When Cr2S3 in R-3 is calculated with LDA, the a-axis length is 5.671 Å, the lattice parameter c is 15.96 Å, the density is 4.488 g cm⁻³ and the average nearest-neighbour interatomic distance is 2.303 Å. In experiments on it, a = 5.938, c = 16.675 Å (rhombohedral) and the density is 3.77 g/cm³ (rhombohedral).
When GeC in Cm is calculated with GGA-PBE, the a-axis length is 18.05 Å, the cell length b is 3.101 Å, the lattice parameter c is 4.516 Å, the density is 5.711 g cm⁻³, the average nearest-neighbour interatomic distance is 1.815 Å and the β (conventional cell) is 103.2 degrees.
We ran GGA-PBEsol on ScInAlN3 in Imm2 and found that its a-axis length is 3.102 Å, its cell length b is 4.478 Å, its lattice parameter c is 9.312 Å, its density is 5.875 g cm⁻³ and its average nearest-neighbour interatomic distance is 2.125 Å.
We ran GGA-PBEsol on Mg3Zn2S5 in Immm (-2% uniaxial strain along [010]) and found that its a-axis length is 3.638 Å, its cell length b is 5.020 Å, its lattice parameter c is 18.16 Å, its density is 3.644 g cm⁻³, its average nearest-neighbour interatomic distance is 2.510 Å and its shortest Mg–X distance (X in the first shell) is 2.510 Å.
We ran GGA-PBEsol on MoAg in Cmmm (+1% uniaxial strain along [001]) and found that its a-axis length is 3.630 Å, its cell length b is 3.814 Å, its lattice parameter c is 4.548 Å, its density is 10.75 g cm⁻³, its average nearest-neighbour interatomic distance is 2.632 Å and its shortest Ag–X distance (X in the first shell) is 2.632 Å.
We ran GGA-PBE on Mg3FeB8 in Cmmm (+0.5% biaxial strain in the (001) plane) and found that its a-axis length is 6.781 Å, its cell length b is 10.55 Å, its lattice parameter c is 3.025 Å, its density is 3.302 g cm⁻³, its average nearest-neighbour interatomic distance is 1.960 Å and its shortest B–X distance (X in the first shell) is 1.712 Å.
We ran GGA-PBEsol on YSc6N7 in R-3m and found that its a-axis length is 3.203 Å, its lattice parameter c is 54.92 Å, its density is 4.663 g cm⁻³, its average nearest-neighbour interatomic distance is 2.258 Å, its shortest Y–X distance (X in the first shell) is 2.350 Å and its distance from Y to its farthest first-shell neighbor is 2.350 Å.
When Sn4Ge3 in C2/m is calculated with GGA-PBE, the a-axis length is 13.45 Å, the cell length b is 4.368 Å, the lattice parameter c is 6.738 Å, the density is 6.464 g cm⁻³, the average nearest-neighbour interatomic distance is 2.925 Å and the β (conventional cell) is 115.9 degrees.
When ordered Hf0.25Zr0.75O2 in Pmmm (at 9 GPa) is calculated with GGA-PBE, the a-axis length is 3.565 Å, the cell length b is 5.042 Å, the lattice parameter c is 7.131 Å, the density is 7.517 g cm⁻³, the average nearest-neighbour interatomic distance is 2.182 Å and the shortest O–X distance (X in the first shell) is 2.181 Å.
When Fe2Mo in P63/mmc is calculated with GGA-PBEsol (remark: doubtful), the a-axis length is 4.612 Å, the lattice parameter c is 7.634 Å, the density is 9.807 g cm⁻³ and the average nearest-neighbour interatomic distance is 2.413 Å. Experiment gives it a = 4.745, c = 7.734 Å (powder).
We ran GGA-PBEsol on Pt6GeSi2 in P-62m and found that its a-axis length is 6.624 Å, its lattice parameter c is 3.482 Å, its density is 16.31 g cm⁻³ and its average nearest-neighbour interatomic distance is 2.431 Å.
We ran GGA-PBEsol on C14 HfAl2 (-0.8% biaxial strain in the (0001) plane) and found that its a-axis length is 5.167 Å, its lattice parameter c is 8.678 Å, its density is 7.695 g cm⁻³, its average nearest-neighbour interatomic distance is 2.717 Å, its shortest Al–X distance (X in the first shell) is 2.526 Å and its distance from Al to its farthest first-shell neighbor is 2.652 Å. In the lab, unstrained HfAl2 (MgZn2 type (C14), P63/mmc) shows a = 5.244 Å. In the lab, unstrained HfAl2 (P63/mmc) shows a density of 7.532 g/cm³ (X-ray).
We ran GGA-PBE on a sheet of SbVSe4 and found that its a-axis length is 3.612 Å, its cell length b is 6.694 Å, its average nearest-neighbour interatomic distance is 2.569 Å and its thickness between the outermost atoms is 3.111 Å.
When CoNiGe2 in Pmc21 (+1.5% biaxial strain in the (100) plane) is calculated with GGA-PBE, the a-axis length is 3.333 Å, the cell length b is 6.039 Å, the lattice parameter c is 5.392 Å, the density is 8.043 g cm⁻³, the average nearest-neighbour interatomic distance is 2.350 Å and the shortest Co–X distance (X in the first shell) is 2.340 Å.
When SrAgNiAs2 in I-4m2 is calculated with GGA-PBEsol, the a-axis length is 4.255 Å, the lattice parameter c is 10.57 Å, the density is 7.010 g cm⁻³, the average nearest-neighbour interatomic distance is 2.670 Å, the shortest Sr–X distance (X in the first shell) is 3.275 Å and the distance from Sr to its farthest first-shell neighbor is 3.393 Å.
We ran GGA-PBEsol on Co9PtNi2 in P4/mmm (+4.5% biaxial strain in the (001) plane) and found that its a-axis length is 3.678 Å, its lattice parameter c is 9.881 Å, its density is 10.47 g cm⁻³, its average nearest-neighbour interatomic distance is 2.449 Å, its shortest Ni–X distance (X in the first shell) is 2.430 Å and its distance from Ni to its farthest first-shell neighbor is 2.601 Å.